First-principles data

## Ti2CaBaO6 (#123), on the lattice of BaSrTi2O6
DFT (r2SCAN) results
remark: doubtful
mh* (harmonic average over directions): 1.241 m_e

## Zr3Cu4Ge2 (P-62m), -1% uniaxial strain along [1-100]
PET-MAD-S 1.6 (machine-learned potential) results
V/N: 15.7 Å3/atom

## face-centered cubic Ru
DFT (PBEsol) results
V/N: 13.5 Å3/atom
measured: Ru (P63/mmc): volume = 13.55 Å³/atom (diffraction)

## SnTiO4 (#30), -1.6% uniaxial strain along [010]
GLLB-SC results
calculated lowest direct band-gap energy E_dir: 5.080 eV

## CuNi6Co (#123)
EAM (force field) results
stiffness matrix element C44: 118.6 GPa
ν (Hill average): 0.298
longitudinal wave speed cL in a polycrystal: 5.618 km s⁻¹
transverse wave speed cT in a polycrystalline solid: 3.011 km s⁻¹
Debye temperature ΘD from the average sound velocity: 449.6 K

## GaIn6P2As5 (#160)
PBE+D4 results
calculated band gap: 0.00 eV

## GaIn3TeSe3 (#156), +2% uniaxial strain along [0001]
HSE06@PBE results
calculated lowest direct band-gap energy E_dir: 1.071 eV

## K2Cs2NCl (#6), on the lattice of Cs2Rb2NCl
r2SCAN+rVV10 results
density of states within about 0.4 eV of the Fermi energy: 0.264 states/eV per atom

## AlCuCoTi (#99)
PET-OMat-S (machine-learned potential) results
isotropic shear modulus μ (Hill approximation): 57.90 GPa
Hill Young's modulus EH: 152.3 GPa
stiffness matrix element C11: 181.0 GPa
stiffness matrix element C12: 103.7 GPa
stiffness matrix element C13: 120.6 GPa
stiffness matrix element C33: 185.3 GPa

## WIrO4 (Cmmm), -0.8% uniaxial strain along [010]
DFT (LDA) results
longest Ir–neighbour distance in the first coordination sphere: 1.998 Å
mean strain normal to the load axis: 0.172 %

## B2 AlRu (#221)
SCAN results
formation energy from the elements: -0.84 eV per atom
measured: formation enthalpy = -124 kJ/mol, or -0.643 eV per atom (give or take 0.017, by direct synthesis calorimetry)

## ZnAlPS (R3m)
DFT (PBEsol) results
mh* (harmonic average over directions): 0.356 m_e
isotropic shear modulus μ (Hill approximation): 40.27 GPa
Hill Young's modulus EH: 103.7 GPa
stiffness matrix element C11: 142.9 GPa
stiffness matrix element C12: 53.82 GPa

## cubic BAs (F-43m)
DFT (LDA) results
static k value: 9.8

## CuTiSb (#194)
SevenNet-l3i5 (machine-learned potential) results
isotropic shear modulus μ (Hill approximation): 31.14 GPa
Hill Young's modulus EH: 86.66 GPa
stiffness matrix element C11: 190.8 GPa
stiffness matrix element C12: 151.4 GPa
stiffness matrix element C13: 99.84 GPa
stiffness matrix element C33: 149.9 GPa

## Nb2O5 (#25)
SCAN results
calculated band gap: 1.77 eV
measured: Nb2O5 (phase not stated): band gap = 3.4 eV (approximate)

## Ba2HfZrO6 (P4/mmm), -0.8% biaxial strain in the (110) plane
DFT (PBEsol) results
strain energy per atom: 2.161 meV per atom
average in-plane stress (σxx + σyy)/2 (tensile > 0): -2.761 GPa

## ScInGaN3 (C2/m)
DFT (PBE) results
remark: doubtful: it includes the strain energy of another functional's geometry
formation energy from the elements: -0.44 eV per atom

## 2H-WSe2
rVV10 results
calculated lowest direct band-gap energy E_dir: 1.421 eV
measured: smallest direct gap = 1.69 eV (0 K, reflectance of the A exciton)

## PtCoHf2Si4 (#6)
MACE-MPA-0 (machine-learned potential) results
remark: doubtful: it relaxed to a cell whose proportions differ from the given one's by over 8%
lowest optical phonon frequency at Γ (imaginary shown as negative): 53.15 cm^-1

## GaIn3O6 (#146)
DFT (PBE) results
calculated band gap: 1.22 eV

## Sn6Ga6NiTm4 (#229)
DFT (PBE) results
formation energy from the elements: -0.37 eV per atom

## NiCu7In4 (P-3m1), at 12 GPa
DFT (r2SCAN) results
density of states within about 0.4 eV of the Fermi energy: 0.236 states/eV per atom

## TiSnSrBaO6 (#47)
DFT (PBEsol) results
calculated band gap: 2.63 eV

## V5B2Si (I4/mcm), +1% uniaxial strain along [110]
MACE-MPA-0 (machine-learned potential) results
V/N: 11.4 Å3/atom
measured: unstrained V5B2Si (I4/mcm): volume = 11.38 Å³/atom (diffraction)